Calculated properties

- tetragonal Y₂Sc₂Tl₂O (I4/mmm): HSE06 volume per atom 22.2 Å³/atom
- Ca2TaMoO6 (P21/m), start: r²SCAN: DFT (r2SCAN) band gap of the r2SCAN starting point for G0W0 1.23 eV
- CuAlTe2 (I-42d), temperature: 300: Boltzmann equation in r2SCAN average κ_L (r2SCAN, 300 K) 9.84 W/(m K), smallest principal value of the lattice thermal conductivity tensor at room temperature from the Boltzmann transport equation with r²SCAN 9.74 W/(m K), max-to-min anisotropy ratio of the phonon thermal conductivity at room temperature from r²SCAN BTE calculations 1.02, mode-averaged phonon linewidth normalized by frequency at room temperature with the r2SCAN meta-GGA 1.1 %, off-diagonal share of the lattice thermal conductivity at room temperature from r2SCAN Boltzmann transport 1.00 %; vs measured: thermal conductivity 0.032 W/(cm K), or 3.2 W/(m K) (chalcopyrite)
- hexagonal Dy₂NiAs₂ (P6₃/mmc): r²SCAN (remark: 4f moments left out) net magnetic moment μ 0.00 Bohr magnetons per atom
- orthorhombic P₄S₃ (Pnma), (021) facet: r2SCAN+rVV10 surface energy γ 0.16 J m⁻²
- monoclinic K₃GdI₆ (P2₁/c): r²SCAN volume per atom 44.9 Å³/atom
- monoclinic InNbO₄ (P2/c): r2SCAN, averaged at 300 K, over all directions average effective mass of holes 2.66 m_e
- orthorhombic HfTiGe₄ (Amm2): r²SCAN E_form -0.44 eV/atom
- tetragonal Ti₄Pd₁₅Au (P4/mmm): r²SCAN theoretical band gap 0.00 eV
- ilmenite-type MgTiO₃: r²SCAN BTE-calculated LTC along the a axis at room temperature using r2SCAN 12.30 W/(m K), component of the lattice thermal conductivity tensor along b at room temperature (DFT-r2SCAN, BTE) 12.30 W/(m K), c-axis lattice thermal conductivity at room temperature from the Boltzmann transport equation with r2SCAN 11.35 W/(m K), phonon mean free path at 50% cumulative lattice thermal conductivity at room temperature (BTE, r2SCAN) 47.8 nm, average lattice thermal conductivity κ_L at room temperature without isotope scattering (Boltzmann transport equation, r2SCAN) 12.12 W/(m K), proportion of heat-carrying phonon scattering due to four-phonon interactions in an r2SCAN BTE calculation at room temperature 4.0 %; vs measured: thermal conductivity 7.53 W/(m K) (commercial dielectric ceramic grade)
- rhombohedral Ca₃Al₂O₆ (R3): PBE0 volume per atom 13.8 Å³/atom; vs measured: Ca3Al2O6 (Pm-3m): volume 13.43 Å³/atom (diffraction)
- hexagonal La2O2S (P-3m1): r2SCAN+rVV10 net magnetic moment μ 0.00 Bohr magnetons per atom
- rhombohedral Pr₃Pt₄ (R-3): linear response in r2SCAN e-ph coupling parameter λ from the r²SCAN meta-GGA 0.39
- Ca3WO6 (P21/c): HSEsol E_form -2.93 eV/atom; vs measured: formation enthalpy -2930 kJ/mol (298 K, thermochemical tables)
- hexagonal Ba₂RhAu (P6₃/mmc): r2SCAN+rVV10 plasma frequency ω_p along a 1.68 eV, ħω_p,b 1.68 eV, plasma frequency ω_p along c 2.38 eV, intraband plasma frequency maximised over crystal directions 2.38 eV
- trigonal PbSb₂O₆ (P-31m): r²SCAN shear elastic modulus 48 GPa, Young's modulus of elasticity 124 GPa
- rhombohedral AgGaSiO₄ (R3c): r²SCAN shear elastic modulus 21 GPa, Young's modulus of elasticity 56 GPa
- tetragonal AgZn₂AlO₄ (I-42m): PBEsol, with the gap widened to HSE06's high-frequency dielectric constant with the band gap corrected to the HSE06 value 4.0, total (electronic + ionic) dielectric constant with the gap shifted to that of HSE06 9.4
- orthorhombic Ba₂MgIr₄Ge₄ (Cmcm): Meep, on r2SCAN+rVV10 photomask dense-line image contrast 96.8 %, mask's best-focus shift between two pitches 6.0 nm
- rhombohedral Bi₆O₈S (R-3): r²SCAN bulk elastic modulus 18 GPa
- rhombohedral B₆As (R-3m): AMSET (on HSE06's bands) electron mobility in the photodiode 1045.6 cm²/Vs, photodiode hole mobility μ_h 740.6 cm²/Vs
- SrMn2P2 (I4/mmm): r²SCAN mass per unit volume 4.36 g cm⁻³, energy above the lowest-energy combination of other phases -123 meV per atom, crystal binding energy relative to isolated atoms 4.00 eV/atom
- orthorhombic DyFe₅B₂ (Immm): r²SCAN volume per atom 11.7 Å³/atom
- monoclinic ZnFeGe₂O₆ (C2/c): r2SCAN+U shear elastic modulus 51 GPa, Young's modulus of elasticity 132 GPa
- monoclinic LiMnCl₃ (C2/m): r2SCAN+U+rVV10 net magnetic moment μ 0.00 Bohr magnetons per atom
- monoclinic Pd₅Ge₂ (C2/c): r²SCAN E_form -0.43 eV/atom
- CdZnTeSe (R3m): r2SCAN+rVV10 r2SCAN Boltzmann-transport lattice thermal conductivity κ_l along the best-conducting direction at room temperature 6.97 W/(m K)
- orthorhombic Sr₇In₃O₂ (Cmmm): PBEsol bulk elastic modulus 40 GPa
- rhombohedral Ca₂Al₃Ge (R-3m): r2SCAN+rVV10 shear elastic modulus 47 GPa, Young's modulus of elasticity 114 GPa
- rhombohedral NdAg₃Te₃ (R-3): r²SCAN shear elastic modulus 14 GPa, Young's modulus of elasticity 37 GPa
- orthorhombic Mn₅Co₃ (Cmmm): r²SCAN mass per unit volume 7.66 g cm⁻³, energy above the lowest-energy combination of other phases 53 meV per atom, crystal binding energy relative to isolated atoms 3.95 eV/atom, Fermi-level density of states 0.25 per eV per atom
- ScZrN2 (P4/mmm): r2SCAN, from the Fermi surface average plasma frequency ω_p 6.53 eV